WC run on Zn4Se2TeS (space group Pm), 1 + 1 superlattice (remark: doubtful: it includes the strain energy of another functional's geometry) finished: formation energy = -0.60 eV/atom
DFT (r2SCAN) run on SnBiSbS4, two-dimensional structure, two layers, turned 180°, S over a deeper S (remark: doubtful) finished: ionization energy = 5.82 eV
DFT (r2SCAN) run on SrNaIn2 (space group Fm-3m) finished: volume = 29.8 Å³/atom
DFT-PBE run on NaLiNb2O6 (space group R3) (remark: doubtful: it includes the strain energy of another functional's geometry) finished: formation energy = -2.53 eV/atom
DFT (r2SCAN) run on TaMoN2 (space group P-6m2) finished: density of states within about 0.4 eV of the Fermi level = 0.425 states/eV per atom
DFT (LDA) run on In2GaSe4, two-dimensional structure finished: density of states within about 0.2 eV of the Fermi level = 0.437 states/eV per atom
DFT-PBE run on TaTiCo4Al2 (space group P4/mmm), 2 + 2 superlattice (remark: doubtful) finished: net magnetic moment = 0.08 μB/atom
DFT-PBEsol run on Pb4TeSSe2 (space group P4mm), 1 + 1 superlattice finished: formation energy = -0.47 eV/atom
HSE06@PBE run on KLiTaNbO6 (space group R3), 2 + 2 superlattice finished: computed band gap = 4.60 eV
MS2 run on CdMgZn2Se2S2 (space group P3m1), 2 + 2 superlattice (remark: doubtful: it includes the strain energy of another functional's geometry) finished: formation energy = -0.85 eV/atom
MEAM (force field) run on fcc palladium finished: volume = 14.7 Å³/atom; vs measured: volume 14.71 Å³/atom (diffraction)
PET-OMat-S+D3(BJ) (machine-learned potential) run on Sb2SeTe2, two-dimensional structure, two layers, turned 180°, Se over Te finished: binding energy of the two layers = 0.208 J/m²
DFT-PBE run on GaSbSe3 (space group Cc) finished: volume = 29.3 Å³/atom
EAM (force field) run on CoPt2Cu3 (space group P3m1) finished: elastic constant C44 = 40.76 GPa, highest zone-centre vibration of the computed cell = 270.6 cm⁻¹, Poisson's ratio (Hill average) = 0.366, longitudinal speed of sound in a polycrystal = 3.897 km/s, transverse speed of sound in a polycrystal = 1.792 km/s, elastic Debye temperature = 259.4 K
DFT-PBE run on ordered SrSe0.5S0.5 (space group P4/nmm), 2 + 2 superlattice (remark: doubtful) finished: mean electron effective mass = 0.40 m_e
DFT-PBE run on TiGaAl2Sb4 (space group P-4m2) finished: volume = 30.7 Å³/atom
DFT-PBE run on InGaNAs (space group Pmm2) finished: volume = 19.7 Å³/atom
DFT-PBEsol run on ZrTaN2 (space group C2/m) finished: volume = 11.1 Å³/atom
SevenNet-0 (machine-learned potential) run on ordered Mo0.5W0.5N (space group P3m1), 2 + 2 superlattice finished: shear modulus (Hill average) = 108.7 GPa, Young's modulus (Hill average) = 296.1 GPa, highest zone-centre vibration of the computed cell = 593.1 cm⁻¹
PET-OMat-S (machine-learned potential) run on ordered Hg0.5Zn0.5Se (space group P63mc) finished: volume = 27.1 Å³/atom
hybrid DFT (HSE06) run on HfZrTi2O8 (space group P2), 1 + 1 superlattice finished: computed band gap = 4.37 eV
PBEsol+D3 run on BiInSeTe2, two-dimensional structure, two layers, turned 180°, Te over Se (remark: doubtful) finished: electron affinity = 5.15 eV
DFT-PBEsol run on Li2TaNbN2Cl2 (space group P-6m2), 1 + 1 superlattice finished: formation energy = -0.99 eV/atom
DFT (r2SCAN) run on FeCoPt4Ni2 (space group Pmmm), 1 + 1 superlattice finished: density of states within about 0.4 eV of the Fermi level = 0.787 states/eV per atom, spin polarisation near the Fermi level = -54.83 %, largest spin moment on one atom = 3.331 μB